Computed values

orthorhombic RbCuZrSe3 in Cmcm, using the r2SCAN-rVV10 relaxed structure / an optimally tuned hybrid with spin-orbit coupling / computed VBM–CBM gap: 1.2 eV; vs experiment: band gap 0.95 eV (diffuse reflectance)
γ′-Fe4N in Pm-3m / revTPSS / magnetization M: 2.0 μB per atom; vs experiment: saturation moment per atom 1.8 μB (γ', 0 K)
rhombohedral NaYbS2 in R-3m / PBE0 / Yb spin magnetic moment ms: 0.97 Bohr magnetons
shandite-type Co3Sn2S2 / AM05 / volume per atom: 15 Å³ per atom; vs experiment: volume 15.54 Å³/atom (diffraction)
hexagonal LaOs2 in P6_3/mmc / optB86b-vdW / E_f: -0.1 eV atom⁻¹
Fe2Mo3O8 in P63mc / HSEsol / E_f: -1.9 eV atom⁻¹
tetragonal LaNiO2 in P4/mmm / PBEsol / shear modulus of a randomly oriented polycrystal: 73.4 GPa / Young's modulus (isotropic average): 192 GPa / ν (polycrystalline): 0.307 / stiffness matrix element C11: 324 GPa / stiffness matrix element C12: 133 GPa / stiffness matrix element C13: 85.5 GPa
antifluorite Mg2Ge in Fm-3m / PBEsol / shear modulus of a randomly oriented polycrystal: 44.7 GPa / Young's modulus (isotropic average): 105 GPa / ν (polycrystalline): 0.170 / stiffness matrix element C11: 113 GPa / stiffness matrix element C12: 22.5 GPa / stiffness matrix element C13: 22.5 GPa; vs experiment: shear modulus 46.8 GPa (Voigt average from measured stiffnesses), C11 118 GPa (single crystal, 298 K, adiabatic), C12 23 GPa (single crystal, 298 K, adiabatic)
2H-SnS2, using the r2SCAN-rVV10 relaxed structure / PBEsol (remark: on the structure from r²SCAN+rVV10, of the electrons alone, at long wavelengths) / refractive index n: 2.77 / birefringence: 0.485; vs experiment: refractive index 2.16 (at 589 nm, least principal value), size of the birefringence 0.69 (CdI2 type, single crystal, at 690 nm)
rubidium-intercalated graphite (RbC8) / r²SCAN / E_f: -0.1 eV atom⁻¹; vs experiment: formation enthalpy -48.5 kJ/mol, or -0.0559 eV/atom (from graphite and excess metal)
tetragonal CsPb2Br5 in I4/mcm / LDA / a-axis lattice constant: 8.260 angstrom / lattice parameter c: 14.540 angstrom; vs experiment: a = 8.476, c = 15.197 Å (powder XRD)
B1 NaCl / PBEsol / volume per atom: 22 Å³ per atom; vs experiment: volume 21.99 Å³/atom (293 K, diffraction)
double perovskite Ca2InNbO6 / B3LYP / E_f: -2.9 eV atom⁻¹
Mn3Al2Si3O12 in Ia-3d / r2SCAN+rVV10 / computed direct band gap: 3.69 eV
BeAl2O4 in Pnma / B3LYP / computed direct band gap: 8.64 eV; vs experiment: band gap 9.0 eV (single crystal, 300 K, estimate from VUV reflection and luminescence excitation spectra)
C14 Laves phase TiCr2 / RPBE / a-axis lattice constant: 4.916 angstrom / lattice parameter c: 7.891 angstrom; vs experiment: a = 4.932, c = 7.961 Å (γ2, hexagonal high-temperature form, X-ray diffraction)
scheelite-type PbWO4 in I41/a, on the r2SCAN structure / r2SCAN with independent particles and HSE06's gap, where absorption reaches 1 per μm (remark: by direct transitions alone, 0.12 eV above the indirect gap) / computed optical (excitonic) gap: 4.55 eV; vs experiment: optical gap 4.3 eV (exciton peak from polarized reflectivity)
ZnSc2S4 thiospinel / r2SCAN+D3 / computed VBM–CBM gap: 0.9 eV; vs experiment: band gap 2.1 eV (powder, 300 K, optical)
Heusler Pd2ZrAl / LDA / a-axis lattice constant: 6.332 angstrom; vs experiment: a = 6.394 Å (polycrystal, powder X-ray diffraction)
B1 CaS / r2SCAN+D3 / E_f: -2.5 eV atom⁻¹; vs experiment: formation enthalpy -480 kJ/mol (298 K)
CdSc2S4 in Fd-3m, on the r2SCAN structure / DD-r2SCANH with spin-orbit coupling / computed direct band gap: 2.29 eV; vs experiment: optical gap 2.3 eV (spinel, optical absorption)
hexagonal Sc2Al in P6_3/mmc / r²SCAN / E_f: -0.4 eV atom⁻¹
monoclinic LiV3O8 in P2_1/m / BEEF-vdW / E_f: -2.3 eV atom⁻¹
CsNO3-II / PBEsol / a-axis lattice constant: 10.832 angstrom / lattice parameter c: 7.671 angstrom; vs experiment: a = 10.95, c = 7.8 Å (diffraction)
tiemannite (HgSe) / r²SCAN / stiffness matrix element C44: 21.3 GPa / stiffness matrix element C66: 21.3 GPa; vs experiment: C44 22.7 GPa (ultrasonic wave velocities)
orthorhombic Li2Mo2O5(SeO3)2 in Pmn2_1 / MS2 / a-axis lattice constant: 8.288 angstrom / cell length b: 16.708 angstrom / lattice parameter c: 19.289 angstrom
SmPd2Al3 in P6/mmm / r²SCAN / longitudinal velocity of sound: 5.50 km/s / shear wave velocity: 3.09 km/s / Debye temperature TD: 392 K
antiferroelectric orthorhombic NaNbO3 in Pbcm / BLYP / volume per atom: 13 Å³ per atom; vs experiment: volume 11.92 Å³/atom (diffraction)
ThRh3 in Pm-3m / AM05 / magnetization M: 0.0 μB per atom
monoclinic K2CuIn3Se6 in C2/c / r²SCAN / volume per atom: 30 Å³ per atom; vs experiment: volume 28.88 Å³/atom (293 K, diffraction)
calcite-type VBO3 in R-3c / optB86b-vdW / a-axis lattice constant: 4.622 angstrom / lattice parameter c: 14.464 angstrom; vs experiment: a = 4.573, c = 14.32 Å (diffraction)
rhombohedral LiSn2As2 in R-3m / vdW-DF-cx / E_f: -0.3 eV atom⁻¹